Q: What does GFN1-xTB (tight binding) give for SiGe (P-3m1)?
A: The shear modulus (Hill average) is 38.03 GPa, the Young's modulus (Hill average) is 98.16 GPa, the elastic constant C11 is 136.8 GPa, the elastic constant C12 is 55.97 GPa, the elastic constant C13 is 41.13 GPa and the elastic constant C33 is 153.0 GPa.

Q: What does PET-OMat-S (machine-learned potential) give for intermetallic CoPtPdNi (P4mm)?
A: The formation energy is -0.04 eV per atom.

Task: estimate the revPBE result for GaScN2 (C2/m).
Answer: formation energy -0.76 eV per atom

Task: estimate the GGA-PBEsol result for Al5InN4As2 (Cm).
Answer: volume 14.6 Å³ per atom

Task: estimate the PET-MAD-S 1.6 (machine-learned potential) result for Pt6Si5 (P21/m) (-2% uniaxial strain along [010]).
Answer: volume 15.3 Å³ per atom

Q: What does HSE06@PBE give for Ruddlesden-Popper Sr2SnO4 (I4/mmm) (+1.2% biaxial strain in the (100) plane)?
A: The calculated smallest direct gap is 4.708 eV.
Experimentally, unstrained Sr2SnO4 (Cmce) has an optical gap of 4.6 eV (roughly, at an unstated temperature, by optical absorption).

Q: What does GGA-PBEsol give for lithium gold antimonide (LiAuSb) (P42/mmc) (remark: doubtful: it includes the strain energy of another functional's geometry)?
A: The energy relative to the F-43m order is 73.82 meV/atom.

Task: estimate the GGA-PBE result for hafnium zirconium oxide (Hf3ZrO8) (I-42m).
Answer: volume 11.4 Å³ per atom

Q: What does SevenNet-0 (machine-learned potential) give for lanthanum yttrium lutetium oxide (La2YLuO6) (P3m1) (P3m1 ordering, 10% unlike pairs)?
A: The formation energy is -3.49 eV per atom.

Task: estimate the GGA-PBE result for Li6SiMoO8 (Pm) (under biaxial strain of +1.5% in the (001) plane) (remark: doubtful).
Answer: hole mass (harmonic mean over directions) 7.090 m_e

Q: What does GGA-PBE give for sodium tantalum niobium oxide (Na2TaNbO6) (R3) (remark: doubtful)?
A: The hole mass (harmonic mean over directions) is 3.384 m_e.

Task: estimate the GFN1-xTB (tight binding) result for a sheet of MoS2 (+0.8% biaxial strain in its plane).
Answer: energy relative to the unstrained cell 1.341 meV/atom and mean in-plane stress, positive in tension 0.849 N/m

Q: What does MACE-MPA-0 (machine-learned potential) give for CrFeCo3Cu3 (P-4m2)?
A: The volume is 11.6 Å³ per atom.

Q: What does r²SCAN give for intermetallic TiCo2Al (P4/mmm) ([001] axis strained uniaxially by -3%)?
A: The magnetic moment is 0.26 μB per atom.
When unstrained TiCo2Al (Fm-3m) is measured, the saturation moment per atom is 0.185 μB.

Q: What does WC give for hafnium titanium oxide (HfTi3O8) (C2/m) ([001] axis strained uniaxially by +0.75%)?
A: The hole mass (harmonic mean over directions) is 2.805 m_e.

Q: What does r²SCAN give for iron gold silicide (FeAuSi2) (Pmn21)?
A: The density of states within about 0.2 eV of the Fermi level is 0.216 states/eV per atom, the spin polarisation near the Fermi level is 46.14 % and the largest spin moment on one atom is 1.361 μB.

Q: What does GGA-PBE give for FeSi-type CoSi (under biaxial strain of +1% in the (111) plane)?
A: The volume is 11.0 Å³ per atom.

Q: What does GGA-PBEsol give for intermetallic Co2AuIn2 (P3m1)?
A: The density of states within about 0.2 eV of the Fermi level is 1.309 states/eV per atom, the spin polarisation near the Fermi level is -62.58 % and the largest spin moment on one atom is 1.060 μB.

Task: estimate the GGA-PBE result for AlCNi3 (Pm-3m).
Answer: density of states within about 0.2 eV of the Fermi level 0.433 states/eV per atom, shear modulus (Hill average) 76.60 GPa, Young's modulus (Hill average) 203.3 GPa, elastic constant C44 53.43 GPa, transverse speed of sound in a polycrystal 3.393 km/s and elastic Debye temperature 513.2 K

Q: What does DFT-LDA give for GeS (R3m) (under biaxial strain of -2% in the (0001) plane)?
A: The energy relative to the unstrained cell is 6.630 meV/atom and the mean in-plane stress, positive in tension is -2.689 GPa.

Q: What does rVV10 give for a nanosheet of GeSb2S2Te2 (isotropic in-plane strain of -1.6%)?
A: The mean distance to the nearest neighbour is 2.819 Å, the height between the outermost atoms is 11.13 Å, the shortest distance from Sb to its first shell of neighbours is 2.709 Å and the longest distance from Sb to its first shell of neighbours is 3.194 Å.

Task: estimate the GGA-PBEsol result for cadmium hafnium oxide (CdHfO3) (R3c).
Answer: density 8.888 g/cm³, mean distance to the nearest neighbour 2.082 Å, lattice constant a 5.524 Å and mean distance from the Hf site to its 6 nearest neighbours 2.090 Å

Q: What does GGA-PBE give for vanadium manganese arsenide (V3MnAs2) (Pm)?
A: The magnetic moment is 0.29 μB per atom.

Task: estimate the PET-OMat-S (machine-learned potential) result for MnFe6Pt (P4/mmm).
Answer: volume 12.3 Å³ per atom

Task: estimate the GGA-PBEsol result for hafnium zirconium niobium nitride (HfZr4NbN6) (Cm) (under biaxial strain of -3% in the (001) plane).
Answer: volume 11.0 Å³ per atom

Q: What does DFT-LDA give for cadmium tin oxide (CdSnO2) (P4mm) (3 GPa)?
A: The volume is 15.1 Å³ per atom.

Q: What does PBE+D3(BJ) give for AlB5N6 (R32)?
A: The electron effective mass is 1.03 electron masses.

Task: estimate the DFT-LDA result for Pb2FeNbO6 (P4/mmm).
Answer: magnetic moment 0.27 μB per atom

Q: What does DFT-LDA give for tantalum tungsten carbide (TaWC2) (C2/m) (under biaxial strain of -2.25% in the (001) plane)?
A: The calculated band gap is 0.00 eV.

Task: estimate the TPSS result for Pt (Fm-3m).
Answer: volume 15.4 Å³ per atom
In the lab, it shows a volume of 15.09 Å³/atom (diffraction).

Task: estimate the GGA-PBEsol result for molybdenum nitride (MoN) (P63mc) (remark: doubtful).
Answer: density of states within about 0.2 eV of the Fermi level 0.711 states/eV per atom and mean Fermi velocity 3.770 10⁵ m/s

Task: estimate the GGA-PBE result for a nanosheet of ZrSSe (keeping the PtSSe lattice).
Answer: ionization energy 5.66 eV